Calculated properties

At the PBEsol level, Ag₂F₄InK (Pm) (remark: doubtful) shows a mean distance from the Ag site to its 4 nearest neighbours of 2.503 Å.
According to HSEsol, AgGaMg₆ (I4/mmm) has a theoretical band gap of 0.00 eV.
According to HSE06, YZn2Ga2 (I4/mmm) (at 4.5 GPa) has a lowest optical phonon at the zone centre (negative if imaginary) of 92.76 cm⁻¹.
According to r2SCAN, Li₃NbS₃Te (R3m) (ε_biax = +2% in the (0001) plane, all other strains zero) has an energy relative to the unstrained cell of 1.830 meV/atom and a mean in-plane stress, positive in tension of 0.479 GPa.
According to PET-OMat-S (machine-learned potential), Ba₂GaZn (P4/mmm) has an elastic constant C44 of 17.65 GPa, a Poisson's ratio (Hill average) of 0.252, a longitudinal speed of sound in a polycrystal of 2.919 km/s, a transverse speed of sound in a polycrystal of 1.680 km/s and an elastic Debye temperature of 169.9 K.
According to PBEsol, ordered In₀.₂Ga₀.₆Al₀.₂As₀.₄Sb₀.₆ (Cm) (at 6 GPa) (remark: without LO-TO splitting) has a highest zone-center phonon of 364 cm-1.
According to PBEsol, K2TeSOF4 (Cm) (on the lattice of Rb2TeSOF4) (remark: without LO-TO splitting) has a highest zone-center phonon of 782 cm-1.
At the r²SCAN+D3(BJ) level, titanic chloride (TiCl₄) (I4̄2m) shows a volume of 29.4 Å³/atom. Experiment gives TiCl4 (P21/c) a volume of 29.62 Å³/atom (150 K, diffraction).
According to PET-MAD-S 1.6+D3(BJ) (machine-learned potential), ordered Mg₀.₂₅Hg₀.₂₅Zn₀.₅S (R3m) (-1.2% isotropic strain within the (0001) plane) has a lowest optical phonon at the zone centre (negative if imaginary) of 26.47 cm⁻¹.
According to PBEsol, gold monochloride (AuCl) (I4₁/amd) (+1.5% isotropic strain within the (001) plane) has a lowest optical phonon at the zone centre (negative if imaginary) of 30.38 cm⁻¹.
According to mBEEF, CoPt₈ (I4/mmm) (at 10 GPa) has a theoretical band gap of 0.00 eV.
According to HSE06, Cd3SnSe4 (I-42m) (on the lattice of Cd3ZnSe4) has a theoretical band gap of 1.36 eV.
At the MACE-MPA-0 (machine-learned potential) level, CuHfPtSi₂ (I4̄m2) (remark: without LO-TO splitting) shows a highest zone-center phonon of 514 cm-1.
At the PET-MAD-S 1.6 (machine-learned potential) level, In₂LaPd₄ (I4/mmm) shows a shear modulus (Hill average) of 32.76 GPa, a Young's modulus (Hill average) of 89.16 GPa, an elastic constant C11 of 163.9 GPa, an elastic constant C12 of 107.4 GPa, an elastic constant C13 of 68.82 GPa and an elastic constant C33 of 152.0 GPa.
At the revM11 level, CsRbSeZn (F4̄3m) shows a theoretical smallest direct gap of 7.161 eV.
At the r²SCAN+D3(BJ) level, Au2SiSe3 (Cmc21) shows a volume of 25.0 Å³/atom.
According to HISS, NiAs-type titanium(II) selenide (-1% isotropic strain within the (112̄0) plane) (remark: doubtful: the reference from which the result counts may be unsound) has an energy relative to the unstrained cell of -1.091 meV/atom.
According to HSE06+D3(BJ), S₅SeSn₃ (P31m) (remark: without LO-TO splitting) has a highest zone-center phonon of 346 cm-1.
At the optPBE-vdW level, Al₂TaZn (I4̄m2) shows a density of states within about 0.2 eV of the Fermi level of 0.353 states/eV per atom and a mean Fermi velocity of 5.411 10⁵ m/s.
According to PET-MAD-S 1.6 (machine-learned potential), ZrIrPdAl (F-43m) has a lowest optical phonon at the zone centre (negative if imaginary) of 61.83 cm⁻¹.
According to PET-OMat-S (machine-learned potential), NbPd (Pmma) has a volume of 16.5 Å³/atom.
At the r²SCAN+D3(BJ) level, Al₃Si (Pm3̄m) shows a formation energy of 0.14 eV/atom.
According to r2SCAN, TiRuAs (P-62m) has a formation energy of -0.79 eV/atom.
At the HSE06 level, MgScSnZn (F4̄3m) shows a density of states within about 0.2 eV of the Fermi level of 0.626 states/eV per atom and a mean Fermi velocity of 6.162 10⁵ m/s.